Computed values

SnSiO4 in P-3m1 by rigid-ion Morse (force field) -> V/N 22.3 Å³ per atom
ordered W0.5Mo0.5Co3 in P-6m2, +2% [0001] uniaxial strain by EAM (force field) -> V/N 12.3 Å³ per atom
NiAgIn2 in P2/m by LDA -> V/N 18.8 Å³ per atom
GeSi2N4 in Pm, -1.5% biaxial strain parallel to (010) by PET-OMAD-S (machine-learned potential) -> V/N 10.8 Å³ per atom
GaAlNP in P3m1 by GGA-PBE -> V/N 15.7 Å³ per atom
SrHfSi3O9 in P-6c2 by MACE-MPA-0 (machine-learned potential) -> V/N 14.0 Å³ per atom
Cs2CdSeSO6 in R3m by GGA-PBEsol -> V/N 17.9 Å³ per atom
ordered RuCl1.5Br1.5 in Amm2, +3% [100] uniaxial strain by vdW-DF-C09 -> V/N 22.8 Å³ per atom
tantalum vanadium oxide TaVO5 in Pmm2 by r²SCAN -> V/N 13.0 Å³ per atom; vs experiment: TaVO5 (Pnma): volume 16.19 Å³/atom (diffraction)
InAl2AsSb2 in Cm by LDA -> V/N 27.7 Å³ per atom
Zr10AlSi6Sn in P-31m by vdW-DF-cx -> V/N 18.7 Å³ per atom
cadmium mercury zinc sulfide CdHgZnS3 in P3m1, -1.2% biaxial strain parallel to (0001) by Stillinger-Weber (force field) -> V/N 22.8 Å³ per atom